Calculated properties

Task: estimate the r2SCAN result for Ba4AlFeNb2O12 in No. 38 (uniaxial strain ∥ [010]: +4.5%, transverse dimensions constant).
Answer: calculated band gap 1.16 eV

Task: estimate the HSE06@PBE result for elpasolite Cs2AgInCl6.
Answer: calculated band gap 2.38 eV

Task: estimate the LDA+SOC result for WC-type NbN in No. 187 (uniaxial strain ∥ [0001]: +2%, transverse dimensions constant).
Answer: calculated band gap 0.00 eV
Experiment gives unstrained NbN (Fm-3m) a band gap of 0 eV (a metal, no gap).

Q: What does PBE give for Ru2Pt in No. 12 ([001], [010] shear strain component = +2.25%)?
A: The calculated band gap is 0.00 eV.

Q: What does HSE06@PBE give for o-HfO2 in No. 29 (biaxially strained by -3.6% in the (001) plane, cell otherwise fixed)?
A: The calculated band gap is 6.27 eV.
As measured, unstrained HfO2 (phase not stated) has a band gap of 5.8 eV.

Q: What does PBEsol give for LaEuP2O8 in No. 119 (-2% equibiaxial strain in (110))?
A: The calculated band gap is 0.00 eV.

Task: estimate the HSE06@PBE result for BiInGa2O6 in No. 148 (ordering with R-3 symmetry, 100% of pairs unlike).
Answer: calculated band gap 2.76 eV

Task: estimate the HSE06@PBE result for defect chalcopyrite HgGa2Se4 (-1.5% axial strain in the [001] direction).
Answer: calculated band gap 1.80 eV
In the lab, unstrained HgGa2Se4 (defect chalcopyrite, I-4) shows a band gap of 1.95 eV (298 K).